PBEsol run on orthorhombic F1 K2 Te2 Y1 (space group Cmmm) finished: crystallographic density D_x = 4.013 g/cm^3, average nearest-neighbour interatomic distance = 2.808 Å, length of lattice vector a = 8.630 Å, lattice constant b = 9.012 Å, unit cell dimension c = 4.696 Å, mean distance between the potassium site and the 6 closest atoms = 3.186 Å
PBE+D3(BJ) run on trigonal Pt1 S1 Se3 Sn1 (space group P3m1) finished: crystallographic density D_x = 7.366 g/cm^3, average nearest-neighbour interatomic distance = 2.587 Å, length of lattice vector a = 3.751 Å, unit cell dimension c = 10.78 Å, mean distance between the platinum site and the 6 closest atoms = 2.480 Å
PBEsol run on rhombohedral C1 Nb1 Si1 Zr1 (space group R3m) finished: crystallographic density D_x = 6.300 g/cm^3, average nearest-neighbour interatomic distance = 2.342 Å, length of lattice vector a = 3.210 Å, unit cell dimension c = 19.87 Å, mean distance between the zirconium site and the 3 closest atoms = 2.267 Å
PBEsol run on orthorhombic Al1 K1 O6 Ti2 (space group Pmm2) finished: crystallographic density D_x = 3.207 g/cm^3, average nearest-neighbour interatomic distance = 1.858 Å, length of lattice vector a = 3.715 Å, lattice constant b = 7.816 Å, mean distance between the aluminum site and the 12 closest atoms = 2.695 Å
PBE run on tetragonal Si1 Ta1 (space group I-4m2) finished: crystallographic density D_x = 10.25 g/cm^3, average nearest-neighbour interatomic distance = 2.539 Å, length of lattice vector a = 4.874 Å, unit cell dimension c = 2.851 Å, mean distance between the tantalum site and the 6 closest atoms = 2.643 Å
PBEsol run on trigonal Al1 N2 Sc1 (space group P3m1) finished: crystallographic density D_x = 3.382 g/cm^3, average nearest-neighbour interatomic distance = 1.948 Å, length of lattice vector a = 3.312 Å, unit cell dimension c = 15.50 Å, mean distance between the scandium site and the 4 closest atoms = 2.050 Å
PBE run on tetragonal lanthanum orthoniobate (space group P-4m2) finished: crystallographic density D_x = 6.380 g/cm^3, average nearest-neighbour interatomic distance = 2.159 Å, length of lattice vector a = 3.643 Å, unit cell dimension c = 5.800 Å, mean distance between the lanthanum site and the 4 closest atoms = 2.288 Å; vs measured: LaNbO4 (monoclinic, C2/c): density = 5.906 g/cm³ (powder, X-ray density, XRD unit cell)
PBEsol run on monoclinic Co2 Cu1 Ni3 (space group C2/m) finished: crystallographic density D_x = 9.387 g/cm^3, average nearest-neighbour interatomic distance = 2.414 Å, length of lattice vector a = 7.815 Å, lattice constant b = 3.462 Å, unit cell dimension c = 4.937 Å, conventional unit-cell parameter β = 108.8 degrees
PBE run on tetragonal As4 Mg7 Mn1 (space group P-42m) finished: crystallographic density D_x = 3.152 g/cm^3, average nearest-neighbour interatomic distance = 2.642 Å, length of lattice vector a = 6.269 Å, unit cell dimension c = 7.035 Å, mean first-shell distance ⟨R⟩ for the Mg site = 2.903 Å
PBEsol run on orthorhombic Al1 Au1 O6 Ti2 (space group Pmm2), at 10 GPa finished: crystallographic density D_x = 6.470 g/cm^3, average nearest-neighbour interatomic distance = 1.850 Å, minimum first-shell coordination distance d_min of Al = 1.731 Å, ΔV/V = -21.32 %
PBE run on CaGe2 (space group P-3m1) finished: crystallographic density D_x = 4.324 g/cm^3, average nearest-neighbour interatomic distance = 2.733 Å, length of lattice vector a = 4.059 Å, unit cell dimension c = 4.988 Å, mean distance between the calcium site and the 6 closest atoms = 3.059 Å
PBE run on LaAgOS (space group P3m1) finished: crystallographic density D_x = 5.450 g/cm^3, average nearest-neighbour interatomic distance = 2.427 Å, length of lattice vector a = 4.204 Å, unit cell dimension c = 5.870 Å, mean distance between the sulfur site and the 3 closest atoms = 2.427 Å; vs measured: LaAgOS (P4/nmm): density = 6.3 g/cm³ (directly measured, not from X-ray cell, measured density)
r²SCAN run on cubic Ge2 Mg1 O6 Te1 (space group Fm-3m) finished: crystallographic density D_x = 5.542 g/cm^3, average nearest-neighbour interatomic distance = 2.076 Å, length of lattice vector a = 7.782 Å, mean distance between the germanium site and the 12 closest atoms = 2.752 Å
PBE run on cubic C7 Si1 (space group P-43m), +1% biaxial strain in the (001) plane finished: crystallographic density D_x = 3.311 g/cm^3, average nearest-neighbour interatomic distance = 1.641 Å, minimum first-shell coordination distance d_min of Si = 1.772 Å, first-shell Si bond distance (max.) = 1.772 Å, out-of-plane strain normal to (001) = -0.408 %
r²SCAN run on orthorhombic Ir1 Pt1 Ru1 W1 (space group Pmm2) finished: crystallographic density D_x = 19.07 g/cm^3, average nearest-neighbour interatomic distance = 2.705 Å, length of lattice vector a = 2.761 Å, lattice constant b = 4.400 Å, unit cell dimension c = 4.818 Å, mean distance between the ruthenium site and the 12 closest atoms = 2.739 Å
rev-vdW-DF2 run on ZrMoSe4 (space group P-6m2) finished: crystallographic density D_x = 6.118 g/cm^3, average nearest-neighbour interatomic distance = 2.623 Å, length of lattice vector a = 3.489 Å, unit cell dimension c = 12.95 Å, mean distance between the selenium site and the 3 closest atoms = 2.623 Å
r²SCAN run on GaInAlN3 (space group Imm2) finished: crystallographic density D_x = 6.876 g/cm^3, average nearest-neighbour interatomic distance = 2.071 Å, length of lattice vector a = 3.037 Å, lattice constant b = 4.373 Å, unit cell dimension c = 9.220 Å, mean distance between the gallium site and the 6 closest atoms = 2.159 Å
PBE+D3(BJ) run on trigonal Ca1 Li2 O4 Zr1 (space group P-3m1) finished: crystallographic density D_x = 3.352 g/cm^3, average nearest-neighbour interatomic distance = 2.080 Å, length of lattice vector a = 3.247 Å, unit cell dimension c = 11.35 Å, mean distance between the zirconium site and the 6 closest atoms = 2.114 Å
r²SCAN run on polar orthorhombic zirconium oxide finished: crystallographic density D_x = 5.978 g/cm^3, average nearest-neighbour interatomic distance = 2.071 Å, length of lattice vector a = 5.288 Å, lattice constant b = 5.076 Å, unit cell dimension c = 5.100 Å, minimum distance from Zr to any other atom = 2.041 Å; vs measured: a = 5.26, b = 5.068, c = 5.077 Å (diffraction, on the paper's own axes); ZrO2 (monoclinic, P21/c): density = 5.82 g/cm³
PBE run on trigonal N2 Nb1 Zr1 (space group P-3m1) finished: crystallographic density D_x = 7.707 g/cm^3, average nearest-neighbour interatomic distance = 2.244 Å, length of lattice vector a = 3.193 Å, unit cell dimension c = 15.53 Å
PBEsol run on tetragonal Al3 As2 Sb1 (space group I-4m2) finished: crystallographic density D_x = 3.911 g/cm^3, average nearest-neighbour interatomic distance = 2.509 Å, length of lattice vector a = 4.135 Å, unit cell dimension c = 17.51 Å, mean distance between the antimony site and the 4 closest atoms = 2.624 Å
PBE run on tetragonal Ba2 Nb1 O6 Ti1 (space group P4/mmm) finished: crystallographic density D_x = 6.280 g/cm^3, average nearest-neighbour interatomic distance = 2.192 Å, length of lattice vector a = 4.075 Å, unit cell dimension c = 8.143 Å, mean distance between the niobium site and the 6 closest atoms = 2.035 Å
PBEsol run on cubic As1 In2 P1 (space group F-43m), -2.4% biaxial strain in the (001) plane finished: crystallographic density D_x = 5.351 g/cm^3, average nearest-neighbour interatomic distance = 2.552 Å, minimum first-shell coordination distance d_min of As = 2.579 Å, first-shell As bond distance (max.) = 2.600 Å, out-of-plane strain normal to (001) = 2.639 %
PBE run on CuSe (space group P42/mmc) finished: crystallographic density D_x = 5.462 g/cm^3, average nearest-neighbour interatomic distance = 2.434 Å, length of lattice vector a = 3.706 Å, unit cell dimension c = 6.311 Å, mean distance between the selenium site and the 4 closest atoms = 2.434 Å; vs measured: CuSe (klockmannite, P63/mmc): density = 6.122 g/cm³ (298 K, X-ray density)